At the DFT-LDA level, trigonal HfSnVTe6 (hafnium tin vanadium telluride) (P3m1, No. 156) (remark: doubtful: it includes the strain energy of another functional's geometry) shows a formation energy per atom of -0.35 eV/atom.

At the PBE+D3(BJ) level, rhombohedral Sb2Se3 (R-3m) shows a density ρ of 6.073 g/cc, an average nearest-neighbour interatomic distance of 2.836 Å, a lattice parameter a of 4.024 Å, a cell parameter along the c axis of 28.10 Å and an average distance from the Sb site to its 6 nearest neighbors of 2.889 Å. In the lab, Sb2Se3 (R-3m) shows a = 4.02 Å (film, 15 nm, RHEED). In the lab, Sb2Se3 (orthorhombic, Pnma) shows a density of 5.81 g/cm³ (298 K).

At the DFT (PBE) level, tetragonal C2GeMg2Mn5 (P4/mbm, No. 127) shows a V/N of 11.4 A^3/atom.

According to r2SCAN meta-GGA, hexagonal intermetallic Ti3Pb (P63/mmc, No. 194) (+3.6% biaxial strain in the (0001) plane, other dimensions held) has an average nearest-neighbour interatomic distance of 2.967 Å, a d_min(Ti–first shell) of 2.945 Å and a maximum distance from Ti to its first-shell neighbors of 3.216 Å.

At the PET-OMAD-S (machine-learned potential) level, tetragonal ZrO2 (zirconium oxide) (P42/nmc, No. 137) (at 2 GPa) shows a V/N of 11.0 A^3/atom. As measured, ZrO2 (P42/nmc) at ambient pressure has a volume of 11.13 Å³/atom (diffraction).

At the rVV10 level, monoclinic Ti3Cr2N5 (titanium chromium nitride) (C2/m, No. 12) (+0.8% biaxial strain in the (010) plane) shows a density of electronic states g(E) within roughly 0.2 eV on either side of the Fermi level of 0.394 states/eV per atom, a spin polarisation in the vicinity of the Fermi level of -16.87 % and a largest local magnetic moment (spin contribution) of 2.151 μB.

According to DFT (PBEsol), orthorhombic Re2MoO9 (rhenium molybdenum oxide) (Cmmm, No. 65) has a density ρ of 5.823 g/cc, an average nearest-neighbour interatomic distance of 1.870 Å, a lattice parameter a of 7.305 Å, a b-axis length of 12.74 Å, a cell parameter along the c axis of 3.752 Å and an average distance from the Re site to its 6 nearest neighbors of 1.873 Å.

At the MACE-MPA-0 (machine-learned potential) level, orthorhombic ScTaO4 (scandium tantalum oxide) (Cmmm, No. 65) (on the lattice of YTaO4) shows a minimum optical phonon frequency ω_min at the Γ point (imaginary modes negative) of -141.2 cm⁻¹.

According to PET-MAD-S 1.6+D3(BJ) (machine-learned potential), rhombohedral RbLuO2 (rubidium lutetium oxide) (R-3m, No. 166) has a minimum optical phonon frequency ω_min at the Γ point (imaginary modes negative) of 73.05 cm⁻¹.

According to DFT (PBEsol), monoclinic Ti2PdNiSi4 (titanium palladium nickel silicide) (Pm, No. 6) has a formation energy per atom of -0.51 eV/atom.

At the PBE0@PBE level, monoclinic Al3As2Ga2P3 (Cm, No. 8) (-3% biaxial strain in the (100) plane) shows a calculated E_g (direct) of 3.009 eV.

At the DFT (PBEsol) level, monoclinic O7P2V (P21/c, No. 14) (-0.8% biaxial strain in the (001) plane) shows a V/N of 12.9 A^3/atom. In experiments on unstrained O7P2V (P21), the volume is 12.38 Å³/atom (diffraction).

According to TPSS, orthorhombic Na2PtO2 (sodium platinum oxide) (Immm, No. 71) has an electron band mass of 0.88 m_0.

At the PET-OMAD-S (machine-learned potential) level, W3Mo5N8 (P-6m2) shows a bulk modulus of 354 GPa.

At the DFT (PBE) level, orthorhombic Sc5Mn4Si6 (scandium manganese silicide) (Immm, No. 71) shows a largest local magnetic moment (spin contribution) of 2.320 μB.

At the r2SCAN meta-GGA level, trigonal AsGa2N (P3m1, No. 156) (+2.4% biaxial strain in the (0001) plane, other dimensions held) shows a calculated bandgap energy of 0.00 eV.